{"compound": "Zr₃N₂(0001)", "space_group": "R-3c", "system": "5.2 Å film", "method": "LDA", "WF [eV]": 4.84}
{"compound": "HfO2", "space_group": "Pca21", "system": "(100) surface, 10.5 Å film", "method": "GGA-PBE", "E_vac − E_VBM [eV]": 7.02}
{"compound": "MgCd₂ZnS₄", "space_group": "Pm", "system": "neutral antisite cadmium on the zinc sublattice, 32-atom cell", "method": "HSE06@PBE", "calculated max. energy gap near E_F [eV]": 2.673, "calculated gap between the highest occupied and lowest unoccupied levels [eV]": 2.673}
{"compound": "B₈AsP₃Sb₄", "space_group": "I-4m2", "method": "GGA-PBEsol", "ΔE_f [eV per atom]": 0.13}
{"compound": "CuAl2-type Ta₂Ni(101)", "space_group": "I4/mcm", "system": "7.7 Å film", "method": "r²SCAN", "WF [eV]": 4.35}
{"compound": "ordered In₀.₅Al₁.₅O₃", "space_group": "R3", "method": "mBJ", "calculated max. energy gap near E_F [eV]": 5.568, "calculated gap between the highest occupied and lowest unoccupied levels [eV]": 5.568}
{"compound": "AsI3", "space_group": "P-31m", "system": "sheet, 1 layer", "expt.": "bulk AsI3 (R-3): band gap 2.08 eV (293 K, indirect, optical absorption)", "method": "HSE06+D3(BJ)", "remark": "doubtful: the k-points may have missed a band edge, or a crossing of bands", "calculated energy band gap [eV]": 2.97}
{"compound": "Hf2CN", "space_group": "R-3m", "system": "(10-10) surface, 4.6 Å film", "method": "GGA-PBEsol", "WF [eV]": 4.55}
{"compound": "PtPd2Bi3", "space_group": "R-3c", "system": "(11-20) surface, 3.7 Å film", "method": "GGA-PBE", "remark": "doubtful", "density of states within about 0.2 eV of the Fermi energy [states/eV per atom]": 0.688}
{"compound": "zinc-blende BP", "space_group": "F-43m", "expt.": "shear modulus 136 GPa, Young's modulus 362 GPa (polycrystal, nanoindentation), C11 315 GPa (zincblende), C12 83 GPa (single crystal, picosecond interferometry at room temperature), C44 160 GPa (zincblende, 298 K, Brillouin scattering), Poisson's ratio 0.15 (polycrystal, derived from nanoindentation modulus and X-ray bulk modulus)", "method": "GGA-PBEsol", "Hill shear modulus [GPa]": 163.6, "polycrystalline Young's modulus (Hill) [GPa]": 371.0, "elastic constant C11 [GPa]": 345.7, "elastic constant C12 [GPa]": 80.41, "elastic constant C44 [GPa]": 188.2, "polycrystalline Poisson's ratio ν (Hill average)": 0.134}
{"compound": "Au₃Ag₃Sn₂", "space_group": "P-6m2", "system": "tin-site bismuth (site 1 of 2), 25% Bi", "method": "r²SCAN", "remark": "doubtful", "density of states within about 0.4 eV of the Fermi energy [states/eV per atom]": 0.260}
{"compound": "In₃P₂Sb", "space_group": "I-4m2", "system": "neutral phosphorus monovacancy, 30-atom cell", "method": "GGA-PBEsol", "calculated gap between the highest occupied and lowest unoccupied levels [eV]": 0.000}